1. TiSi2O6 (C222), +1.5% biaxial strain in the (001) plane, other dimensions held: DFT (PBEsol) static dielectric constant 5.5
2. Bi2O2Se (I4/mmm), at 4.5 GPa: DFT (PBE) (remark: without LO-TO splitting) top zone-centre optical mode 443 1/cm
3. FeCo3P4O16 (Pm): PBE+U mean atomic volume 11.7 Å^3/atom
4. orthorhombic Sr2Si (Pnma), -1.5% biaxial strain in the (010) plane: DFT (PBE) mean atomic volume 32.9 Å^3/atom; vs expt.: unstrained Sr2Si (Pnma): volume 33.35 Å³/atom (diffraction)
5. CrTi2HfN4 (Pmmm), +2% biaxial strain in the (001) plane: MACE-MPA-0 (machine-learned potential) mean atomic volume 10.1 Å^3/atom
6. Ge2SiC (P-4m2), -2% biaxial strain in the (100) plane: DFT (r2SCAN) near-Fermi-level density of states (DOS, window half-width ≈ 0.2 eV) 0.050 states/eV per atom, total energy per atom referenced to zero strain 11.49 meV/atom, ⟨σ∥⟩ (tension positive) -5.561 GPa
7. SrFeCdBi (I4/mmm): DFT (r2SCAN) total magnetic moment per atom 0.00 μB per atom
8. CdInGaSe4 (I-4), -1.5% biaxial strain in the (110) plane: DFT (PBEsol) effective mass of electrons 0.10 m₀
9. WMo2ReS8 (P3m1), -2% biaxial strain in the (0001) plane: PBE+D3(BJ) a-axis lattice constant 3.086 angstrom, cell parameter along the c axis 24.30 angstrom, mass density 6.782 g cm⁻³, average nearest-neighbor distance 2.393 angstrom, d_min(Re–first shell) 2.400 angstrom, longest Re–X distance (X = first-shell neighbor) 2.402 angstrom
10. TaCuAl (Amm2), at 4 GPa: BLYP near-Fermi-level density of states (DOS, window half-width ≈ 0.4 eV) 0.562 states/eV per atom
11. zinc-blende CdSe (F-43m): DFT (PBEsol) theoretical energy band gap 0.45 eV; vs expt.: band gap 1.7 eV (zincblende, 300 K)
12. ordered Co2Hf0.5Zr0.5Si2 (C2/m), -2% uniaxial strain along [100]: SevenNet-0 (machine-learned potential) mean atomic volume 13.4 Å^3/atom
13. InGaPAs (R3m), -0.5% biaxial strain in the (0001) plane: DFT (PBEsol) (remark: without LO-TO splitting) top zone-centre optical mode 317 1/cm
14. zinc-blende AlAs (F-43m), -2% biaxial strain in the (001) plane: HSE06@PBE theoretical energy band gap 1.92 eV; vs expt.: unstrained AlAs (F-43m): band gap 2.2 eV (0 K)
15. Ge, isolated sheet: DFT (PBEsol) (remark: doubtful) E_vac − EF 4.59 eV
16. BiSbSeTe2, isolated sheet, +4.5% uniaxial strain in its plane, at right angles to a shortest lattice vector: PBE+D3(BJ) ionization potential 5.14 eV
17. ordered Sc0.5In0.25Al0.25N (P2/m): MACE-MPA-0+D3(BJ) (machine-learned potential) minimum optical phonon frequency ω_min at the Γ point (imaginary modes negative) 140.9 1/cm
18. gamma-P3N5, -1.2% biaxial strain in the (001) plane: DFT-LDA (remark: without LO-TO splitting) top zone-centre optical mode 1185 1/cm
19. Cs4V5O12 (P-3m1): PBE+U a-axis lattice constant 5.903 angstrom, cell parameter along the c axis 10.24 angstrom
20. PtCu2Co2 (R3m): DFT (PBE) in-plane ρλ product 6.215 10⁻¹⁶ Ω m², (ρλ)_c 9.091 10⁻¹⁶ Ω m²
21. ordered Ge0.25Si0.75O2 (P-4), +1% uniaxial strain along [100]: rigid-ion Morse (force field) (remark: doubtful) total energy per atom referenced to zero strain 0.719 meV/atom, uniaxial stress (tension positive) 1.289 GPa
22. SnGe (C2/m), +3% biaxial strain in the (010) plane: DFT (PBEsol) mean atomic volume 22.8 Å^3/atom
23. Ga2Al2N3As (Cm), +3% biaxial strain in the (010) plane: DFT-LDA longest Al–X distance (X = first-shell neighbor) 2.170 angstrom, strain along the (010) plane normal -2.441 %
24. SnC2O6 (C222): DFT (r2SCAN) theoretical lowest direct bandgap 2.514 eV
25. Sc2InB2N5 (R-3m): DFT (PBE) theoretical energy band gap 0.47 eV
26. zincospiroffite (Zn2Te3O8), +3% biaxial strain in the (001) plane, other dimensions held: DFT (PBEsol) total energy per atom referenced to zero strain 8.822 meV/atom, ⟨σ∥⟩ (tension positive) 3.233 GPa
27. hexagonal YAlO3 (P63/mmc): DFT (PBE) (remark: without LO-TO splitting) top zone-centre optical mode 828 1/cm
28. TaN (P63mc): optB88-vdW (remark: doubtful) average Fermi velocity 2.802 10⁵ m/s
29. Mo4RuCo (R-3m), at 3 GPa: DFT (PBEsol) mean atomic volume 15.7 Å^3/atom
30. V3RhB3 (Cmcm): DFT (PBE) mean atomic volume 10.0 Å^3/atom
31. Pt8In2Te (P4/mmm): DFT-LDA near-Fermi-level density of states (DOS, window half-width ≈ 0.4 eV) 0.394 states/eV per atom
32. rock-salt InSb (Fm-3m), +0.5% biaxial strain in the (001) plane: SevenNet-l3i5 (machine-learned potential) minimum optical phonon frequency ω_min at the Γ point (imaginary modes negative) 26.51 1/cm